PBEsol predicts that a 2D sheet of Zr3SeS5 has an electron affinity (EA) of 5.31 eV.

PBEsol predicts that SrMg2CO (space group P3m1) (-2.4% biaxial strain in the (10-10) plane) has a c of 6.251 Å, a theoretical density of 3.644 g cm⁻³, an average nearest-neighbor distance of 2.286 Å, a minimum distance from Mg to its nearest neighbors of 2.197 Å and a (10-10) out-of-plane strain of 1.530 %.

PBE gives Pt2SSe3 (space group P3m1, no. 156) (uniaxial strain ε = +1.2% along [11-20]) (remark: doubtful) a near-Fermi-level density of states (DOS, window half-width ≈ 0.2 eV) of 0.211 states/eV per atom.

Tersoff (force field) predicts that β-carborundum has an average volume per atom of 10.1 Å^3/atom. As measured, it has a volume of 10.35 Å³/atom (diffraction).

HSE06 gives K2AuBiI6 (space group Fm-3m) a calculated minimum direct band gap of 1.638 eV.

PBE gives MnCo2Pd (space group P4mm, no. 99) (uniaxial strain ε = +2% along [110]) a calculated electronic band gap of 0.00 eV.

HSEsol predicts that a 2D sheet of BiScSeTe2 (remark: doubtful: the k-points may have missed a band edge, or a crossing of bands) has a calculated electronic band gap of 1.25 eV.

PW91 gives a 2D sheet of Bi2Te2S (uniaxially strained by +2.4% along a shortest lattice vector) an electron effective mass m* of 0.10 m_0.

WC gives zinc silicon nitride (space group R3m, no. 160) (at the lattice parameters of ZnGeN2) a calculated electronic band gap of 0.36 eV.

PBE predicts that CoFeNi2 (space group P4mm, no. 99) (uniaxial strain ε = -2% along [001]) has a unit-cell parameter a of 2.506 Å, a c of 7.026 Å, a theoretical density of 8.736 g cm⁻³, an average nearest-neighbor distance of 2.472 Å, a minimum distance from Ni to its nearest neighbors of 2.450 Å and a maximum first-shell bond length around nickel of 2.506 Å.

LDA gives zinc tin nitride (space group R-3m, no. 166) (remark: doubtful) a harmonic mean of the directional hole effective masses of 0.620 m_0.

PET-MAD-S 1.6 (machine-learned potential) predicts that NbRhCoAg (space group Pmmm, no. 47) has an average volume per atom of 14.4 Å^3/atom.

HSE06@PBE predicts that Al3NO3 (space group R-3m, no. 166) (+2% [0001] uniaxial strain, lateral dimensions fixed) has a calculated electronic band gap of 5.63 eV.

PBEsol predicts that SrFeSnBi (space group I4/mmm, no. 139) has an E_form of -0.15 eV atom⁻¹.

LDA predicts that SnSi5C6 (space group P31m, no. 157) has a calculated electronic band gap of 2.38 eV.

rev-vdW-DF2 gives a 2D sheet of plumbous oxide (+2% uniaxial strain along the shortest lattice vector, other dimensions fixed) a lowest zone-center optical phonon frequency (negative if imaginary) of -48.66 cm⁻¹.